- η-Mn3N2, -1.5% isotropic strain within the (001) plane: hybrid DFT (HSE06) theoretical band gap 0.00 eV
- hexagonal CaAu2Ga3 in P6/mmm: r2SCAN+SOC theoretical band gap 0.00 eV
- monoclinic BaAu2SnO2Se2 in C2: hybrid DFT (HSE06) theoretical band gap 2.45 eV
- monoclinic ZrO2 in P2_1/c: DD-r2SCANH theoretical band gap 5.95 eV [lab value: band gap 5.5 eV]
- trigonal CsNaCrCl6 in P312: MVS theoretical band gap 0.00 eV
- PbZnTe2 in Cm: HISS theoretical band gap 0.95 eV
- rhombohedral BaPd2Si in R-3m: WC theoretical band gap 0.00 eV
- LaTlSeTe in R3m: MS0 theoretical band gap 1.64 eV
- Sr2AgAuCu2Si4 in C222: r2SCAN+rVV10 theoretical band gap 0.00 eV
- Ca6ZrO8 in Fm-3m: RS-DDH theoretical band gap 6.87 eV
- rutile GeO2, uniaxially strained by +0.8% along [110]: TASK theoretical band gap 3.08 eV [lab value: unstrained GeO2 (rutile, P42/mnm): band gap 4.6 eV]
- antimonselite (Sb2Se3), uniaxially strained by +1% along [001]: B3PW91 theoretical band gap 1.99 eV [lab value: unstrained Sb2Se3 (orthorhombic, Pnma): band gap 1.2 eV (0 K, approximate)]
- trigonal Rh2In3 in P-3m1, uniaxially strained by -1.6% along [0001]: DFT (r2SCAN) theoretical band gap 0.00 eV
- GaAl2B2As5 in Imm2: HSE12 theoretical band gap 1.38 eV
- monoclinic TaAlSeCl4 in C2, at the lattice parameters of TaGaSeCl4: DD-r2SCANH theoretical band gap 1.79 eV
- cubic perovskite CsCdCl3, +4.5% biaxial strain in (001), no Poisson relaxation: BLYP theoretical band gap 1.12 eV [lab value: unstrained CsCdCl3 (P63/mmc): optical gap 4.75 eV (optical absorption)]
- rhombohedral Al3B2As5 in R3m: hybrid DFT (HSE06) theoretical band gap 1.27 eV
- orthorhombic Au2Cu3AgIn2 in C222: hybrid DFT (HSE06) theoretical band gap 0.00 eV
- hexagonal Ti3CuN2 in P6_3/mmc: hybrid DFT (HSE06) theoretical band gap 0.00 eV
- trigonal TiSnTaSe6 in P3m1: r2SCAN+rVV10 theoretical band gap 0.00 eV
- monoclinic RuPSe in P2_1/c, +1.5% isotropic strain within the (001) plane: hybrid DFT (HSE06) theoretical band gap 1.07 eV
- rhombohedral Sc2S3 in R-3: TASK theoretical band gap 2.32 eV [lab value: Sc2S3 (Fddd): band gap 2.8 eV]
- LiHfPtAl in F-43m: DFT (LDA) theoretical band gap 1.41 eV
- monoclinic RbHS in P2_1/m, -1.5% isotropic strain within the (010) plane: DFT-PBEsol theoretical band gap 3.08 eV
- cubic SrNiO3: HSE12s theoretical band gap 0.00 eV
- tetragonal Al6P2As3Sb in P-4m2: HISS theoretical band gap 1.78 eV
- orthorhombic HfLuB4 in Pmmm: hybrid DFT (HSE06) theoretical band gap 0.00 eV
- Sn3S2Se4 in P-3m1, +1.5% biaxial strain in the (0001) plane: HSE06+D3 theoretical band gap 1.57 eV
- TiSn2S2Se4 in C2/m: BEEF-vdW theoretical band gap 0.00 eV
- orthorhombic BaPt2Au3 in Cmmm: HSE12s theoretical band gap 0.00 eV
- Co2Fe3 in C2/m, +2.4% biaxial strain in the (001) plane, other dimensions held: DFT (LDA) theoretical band gap 0.00 eV
- tetragonal CoPt4Zn in P4/mmm: AM05 theoretical band gap 0.00 eV